Calculated properties

According to r2SCAN meta-GGA, rock-salt TiC (Fm-3m) (-1% uniaxial strain along [111]) has a basal-plane ρe-ph at 300 K of 11.88 μΩ cm, a c-axis resistivity due to electron-phonon scattering at 300 K of 11.09 μΩ cm, an electron-phonon coupling parameter of 0.205 and a mean free path le of conduction electrons at 300 K of 23.27 nm. As measured, unstrained TiC (Fm-3m) has a resistivity of 68 μΩ cm (295 K, handbook value). As measured, unstrained TiC (NaCl type, Fm-3m) has a resistivity of 60 μΩ cm.
According to GFN1-xTB (tight binding), TiN (-1.2% uniaxial strain along [110]) (remark: without LO-TO splitting) has a highest Γ-point phonon frequency of 297 cm-1.
At the DFT (PBEsol) level, fluorite-type LuH2 shows a density of states within about 0.2 eV of the Fermi energy of 0.192 states/eV per atom, an average band velocity magnitude at EF of 7.193 10⁵ m/s, a Voigt–Reuss–Hill shear modulus of 62.64 GPa, an E_VRH of 155.0 GPa, a C11 of 156.0 GPa and a C12 of 69.64 GPa.
According to r2SCAN meta-GGA, C15 TaV2 (Fd-3m) (at 4 GPa) (remark: doubtful) has an intrinsic resistivity at 300 K of 105.6 μΩ cm.